First-principles data

Crystal  Space group  Case  Method  Remark  Result  experiment
hexagonal Ni₂SiZr (101̄0)  P6₃/mmc  3.4 Å film  r²SCAN  -  mean nearest-neighbour distance 2.353 Å; film thickness measured between the outermost atomic centers 2.157 Å; shortest nearest-neighbor distance 2.340 Å  -
rhombohedral BiMgO₃ (112̄0)  R3̄  5.6 Å film  r2SCAN+D3(BJ)-ATM  -  calculated energy band gap 1.69 eV  -
tetragonal Al₅Co₄Pt  P4/mmm  neutral Co vacancy (site 2 of 2), 40-atom cell  r2SCAN+rVV10  -  density of states within about 0.4 eV of the Fermi energy 0.372 states/eV per atom  -
Li2TlBiCl6  R-3  neutral Cl vacancy, 30-atom cell  r²SCAN  -  cell spin magnetic moment 1 μ_B; maximum local spin moment 0.373 μ_B  -
hexagonal Bi₃O₇Si  P6₃  neutral O vacancy (1-fold site), 44-atom cell  HSE06  -  density of states within about 0.4 eV of the Fermi energy 0.270 states/eV per atom  -
L12 Cu₃Zn  -  Li at the Cu position, 1 in 24  r²SCAN  -  length of lattice vector a 3.633 Å; doped-site bond distance d_avg, averaged over the 12 nearest neighbours 2.580 Å; ΔV_atom/V_atom 0.213 %  -
triclinic Cl₃Rb  P1̄  S at the Cl position (site 2 of 3), 1 in 18  HSE06  -  calculated widest band gap in the vicinity of the Fermi level 2.133 eV; calculated HOMO-LUMO energy gap ΔE_HL 2.133 eV; cell spin magnetic moment 1 μ_B; maximum local spin moment 0.464 μ_B  -
monoclinic HgMg₂Se₃  Cc  Tl at the Hg position, 1 in 6  TM  doubtful: the moment doesn't fit the electron count, so bands are partly filled on this k-mesh  cell spin magnetic moment 0.750 μ_B; maximum local spin moment 0.161 μ_B  -
monoclinic Al₅As₅GaSb  Pm  Sn at the As position (site 5 of 5), 1 in 20  PBEsol  -  calculated widest band gap in the vicinity of the Fermi level 0.832 eV; calculated HOMO-LUMO energy gap ΔE_HL 0.000 eV  -
triclinic Cr₂Ni₁₃  P1̄  neutral Ni vacancy (site 5 of 7), 30-atom cell  r²SCAN  -  density of states within about 0.4 eV of the Fermi energy 1.220 states/eV per atom; spin polarization near the Fermi level -19.62 %; cell spin magnetic moment 23.97 μ_B; maximum local spin moment 2.480 μ_B  -
HfZrSn2S8  -  (100) film, about 12 Å thick, with Te for the outermost S  HISS  -  calculated lowest direct band-gap energy E_dir 0.895 eV  -
LaFAt2  R3m  sheet, 1 layer  HSE06+D3  -  cleavage energy 0.16 J/m²  -
orthorhombic CuRh₃Zn₂  Cmmm  -  r²SCAN  -  volume 13.1 Å³/atom  -
orthorhombic ordered MoS₀.₅Se₁.₅  Pmm2  Fe at the Mo position (site 3 of 4), 1 in 8  HSE06  -  calculated HOMO-LUMO energy gap ΔE_HL 0.060 eV; cell spin magnetic moment 2 μ_B; maximum local spin moment 3.130 μ_B  -
trigonal Co₅Fe₃ (112̄0)  P3m1  3.7 Å film  PBEsol  -  mean nearest-neighbour distance 2.360 Å; film thickness measured between the outermost atomic centers 2.537 Å; shortest nearest-neighbor distance 2.314 Å  -
orthorhombic Au₂I₄RbTl (010)  I222  4.3 Å film  HSE06  -  calculated energy band gap 3.73 eV  -
NbReS4  P-1  -  LDA  -  density of states within about 0.4 eV of the Fermi energy 0.378 states/eV per atom  -
orthorhombic N₂Ru  Pnnm  -  HSE12  -  calculated energy band gap 0.00 eV  -
rhombohedral GeIn₄Se₈Sn  R3m  neutral Ge-on-Se antisite defect (next to 3 In and 1 Sn), 28-atom cell, from the pure elements  LDA  doubtful: it includes the strain energy of another functional's geometry  formation enthalpy 1.15 eV  -
Co₅CuPt₆  -  slab model of the (010) surface, about 11 Å thick ({110} on the underlying tetragonal axes), with Fe for the outermost Co  HSE06  doubtful: the cells may be in different spin or electronic states, so their differences needn't come from the stated change  work function φ 4.72 eV  -
tetragonal NbP₂Si₂Ta  P4mm  S at the P position (next to 4 Nb, 4 P and 1 Ta), 1 in 16  HSE06  -  substitutional energy 0.01 eV  -
tetragonal ordered In₀.₇₅Ga₀.₂₅P  P4̄m2  Pb at the Ga position, 1 in 4  HSE06  -  calculated widest band gap in the vicinity of the Fermi level 0.726 eV; calculated HOMO-LUMO energy gap ΔE_HL 0.000 eV  In0.75Ga0.25P (P63mc): band gap = 1.6 eV (nanostructure, 10 K, photoluminescence assigned to band-to-band emission)
CoCuAl  P21/m  (100) surface, 15.4 Å film  r²SCAN  -  surface energy σ 1.89 J/m²  -
RaPdO2  Cmcm  neutral Pd vacancy, 32-atom cell  SCAN  doubtful: the moment doesn't fit the electron count, so bands are partly filled on this k-mesh  cell spin magnetic moment 1.266 μ_B; maximum local spin moment 0.290 μ_B  -
rhombohedral Co₃Cu (112̄0)  R3̄m  3.7 Å film  r²SCAN  -  mean nearest-neighbour distance 2.321 Å; film thickness measured between the outermost atomic centers 2.432 Å; shortest nearest-neighbor distance 2.208 Å  -
tetragonal ordered Ga₀.₄Al₀.₆P  I4̄m2  neutral O interstitial defect, 50-atom cell, from the pure elements  PBEsol+D3(BJ)  doubtful: it includes the strain energy of another functional's geometry  formation enthalpy -2.20 eV  -
cubic Al₂CNb₃  P4₁32  Co at the Nb position, 1 in 12  OFR2  doubtful: it includes the strain energy of another functional's geometry  substitutional energy 1.72 eV  -
Ta₂Te₃  -  freestanding sheet  v2-sregTM  -  work function φ 4.76 eV  -
tetragonal Mg₂Pt₉Zr  P4/mmm  neutral Mg-on-Pt antisite defect (site 1 of 4), 24-atom cell  OFR2  -  density of states within about 0.4 eV of the Fermi energy 0.609 states/eV per atom  -
trigonal As₂BaHfO₈  P3̄  Bi at the As position, 1 in 6  HSE06  doubtful: it includes the strain energy of another functional's geometry  substitutional energy 3.98 eV  -
Ga4Al4Se7S  P3m1  neutral Se-on-Ga antisite (site 1 of 4), 48-atom cell, from the pure elements  rVV10  -  formation enthalpy 2.30 eV  -
triclinic AuCuSn₂  P1̄  In at the Au position (site 1 of 2), 1 in 6  r²SCAN  -  length of lattice vector a 4.314 Å; unit cell dimension b 5.273 Å; c lattice constant 11.40 Å; doped-site bond distance d_avg, averaged over the 8 nearest neighbours 2.898 Å; ΔV_atom/V_atom 2.202 %  -